{"formula": "hcp holmium", "xc": "BEEF-vdW", "effective isotropic shear modulus μ [GPa]": 28.4, "isotropic Young's modulus [GPa]": 70.2, "isotropic Poisson's ratio": 0.238, "elastic stiffness coefficient c11 [GPa]": 81.1, "elastic stiffness coefficient c12 [GPa]": 25.3, "elastic stiffness coefficient c13 [GPa]": 25.0, "observed": "shear modulus 26.7 GPa (low reliability), Young's modulus 67.1 GPa (hexagonal, 298 K), Poisson's ratio 0.24 (polycrystal, 300 K), C11 76.5 GPa (single crystal), C12 25.6 GPa (single crystal), C13 21 GPa (single crystal)"}
{"formula": "monoclinic NaCrSi2O6", "sg": "C2/c", "xc": "AM05", "effective isotropic shear modulus μ [GPa]": 72.7, "isotropic Young's modulus [GPa]": 182, "isotropic Poisson's ratio": 0.252, "elastic stiffness coefficient c11 [GPa]": 209, "elastic stiffness coefficient c12 [GPa]": 87.6, "elastic stiffness coefficient c13 [GPa]": 56.3}
{"formula": "Ca3Al2Si3O12", "sg": "Ia-3d", "xc": "revPBE", "effective isotropic shear modulus μ [GPa]": 92.3, "isotropic Young's modulus [GPa]": 228, "isotropic Poisson's ratio": 0.235, "elastic stiffness coefficient c11 [GPa]": 271, "elastic stiffness coefficient c12 [GPa]": 79.7, "elastic stiffness coefficient c13 [GPa]": 79.7, "observed": "shear modulus 104 GPa (garnet, 298 K), Poisson's ratio 0.24 (grossular), C11 318.9 GPa (grossular garnet, single crystal, 300 K), C12 91 GPa (295 K, Brillouin scattering)"}
{"formula": "L12 Cu3Au", "sg": "Pm-3m", "xc": "BLYP", "effective isotropic shear modulus μ [GPa]": 29.3, "isotropic Young's modulus [GPa]": 80.9, "isotropic Poisson's ratio": 0.380, "elastic stiffness coefficient c11 [GPa]": 138, "elastic stiffness coefficient c12 [GPa]": 100, "elastic stiffness coefficient c13 [GPa]": 100, "observed": "C11 190.7 GPa (single crystal), C12 135 GPa (L1_2, single crystal, 298 K); Cu3Au (fcc, Fm-3m): Young's modulus 114.74 GPa (polycrystal)"}
{"formula": "LiGdF4", "sg": "I41/a", "xc": "r2SCAN0", "effective isotropic shear modulus μ [GPa]": 33.6, "isotropic Young's modulus [GPa]": 89.4, "isotropic Poisson's ratio": 0.329, "elastic stiffness coefficient c11 [GPa]": 121, "elastic stiffness coefficient c12 [GPa]": 59.0, "elastic stiffness coefficient c13 [GPa]": 67.1}
{"formula": "rock-salt hafnium monocarbide", "sg": "Fm-3m", "xc": "RPBE", "effective isotropic shear modulus μ [GPa]": 176, "isotropic Young's modulus [GPa]": 419, "isotropic Poisson's ratio": 0.189, "elastic stiffness coefficient c11 [GPa]": 474, "elastic stiffness coefficient c12 [GPa]": 99.8, "elastic stiffness coefficient c13 [GPa]": 99.8, "observed": "shear modulus 179 GPa (ceramic, 298 K, self-bonded sintered compact), Young's modulus 424 GPa (rock salt), Poisson's ratio 0.18 (298 K), C11 500 GPa (B1 NaCl, 298 K), C12 114 GPa (B1 NaCl, 298 K)"}
{"formula": "LaNiO2", "sg": "P4/mmm", "xc": "HSE06", "effective isotropic shear modulus μ [GPa]": 71.4, "isotropic Young's modulus [GPa]": 186, "isotropic Poisson's ratio": 0.302, "elastic stiffness coefficient c11 [GPa]": 325, "elastic stiffness coefficient c12 [GPa]": 140, "elastic stiffness coefficient c13 [GPa]": 58.6}
{"formula": "rock-salt caesium fluoride", "sg": "Fm-3m", "xc": "HSEsol", "effective isotropic shear modulus μ [GPa]": 11.0, "isotropic Young's modulus [GPa]": 29.1, "isotropic Poisson's ratio": 0.317, "elastic stiffness coefficient c11 [GPa]": 50.4, "elastic stiffness coefficient c12 [GPa]": 14.4, "elastic stiffness coefficient c13 [GPa]": 14.4, "observed": "shear modulus 9.61 GPa (NaCl structure, polycrystal, 298 K, Voigt-Reuss-Hill average of single-crystal constants, from single-crystal elastic constants), Young's modulus 25.41 GPa (NaCl structure, polycrystal, 298 K, Voigt-Reuss-Hill average of single-crystal constants, from single-crystal elastic constants), Poisson's ratio 0.318 (Voigt-Reuss-Hill average of Haussühl's measured elastic constants), C11 44.06 GPa (NaCl structure, single crystal, 298 K, adiabatic, ultrasonic), C12 13.8 GPa (NaCl structure)"}
{"formula": "Bi2ZnB2O7", "sg": "Pba2", "xc": "BEEF-vdW", "effective isotropic shear modulus μ [GPa]": 44.7, "isotropic Young's modulus [GPa]": 115, "isotropic Poisson's ratio": 0.281, "elastic stiffness coefficient c11 [GPa]": 152, "elastic stiffness coefficient c12 [GPa]": 53.0, "elastic stiffness coefficient c13 [GPa]": 57.3}
{"formula": "diopside (calcium magnesium disilicate)", "sg": "C2/c", "xc": "HSEsol", "effective isotropic shear modulus μ [GPa]": 72.8, "isotropic Young's modulus [GPa]": 181, "isotropic Poisson's ratio": 0.240, "elastic stiffness coefficient c11 [GPa]": 215, "elastic stiffness coefficient c12 [GPa]": 76.2, "elastic stiffness coefficient c13 [GPa]": 60.5, "observed": "shear modulus 67 GPa (pyroxene, 300 K), Young's modulus 165 GPa (diopside, polycrystal, quasi-isotropic average), Poisson's ratio 0.26 (diopside, polycrystal, quasi-isotropic average)"}
{"formula": "β-silver(I) iodide", "xc": "vdW-DF-cx", "effective isotropic shear modulus μ [GPa]": 4.55, "isotropic Young's modulus [GPa]": 13.0, "isotropic Poisson's ratio": 0.431, "elastic stiffness coefficient c11 [GPa]": 37.6, "elastic stiffness coefficient c12 [GPa]": 29.5, "elastic stiffness coefficient c13 [GPa]": 26.6, "observed": "shear modulus 4.39 GPa (wurtzite, 298 K, Hill average of measured single-crystal constants, ultrasonic pulse), Young's modulus 12 GPa (β), Poisson's ratio 0.4 (β), C11 29.3 GPa (β, single crystal, 298 K, constant electric field), C12 21.3 GPa (wurtzite, 298 K), C13 19.6 GPa (β, single crystal, 298 K, constant electric field)"}
{"formula": "rock-salt lanthanum monosulphide", "xc": "vdW-DF2", "effective isotropic shear modulus μ [GPa]": 35.4, "isotropic Young's modulus [GPa]": 90.7, "isotropic Poisson's ratio": 0.283, "elastic stiffness coefficient c11 [GPa]": 162, "elastic stiffness coefficient c12 [GPa]": 23.1, "elastic stiffness coefficient c13 [GPa]": 23.1}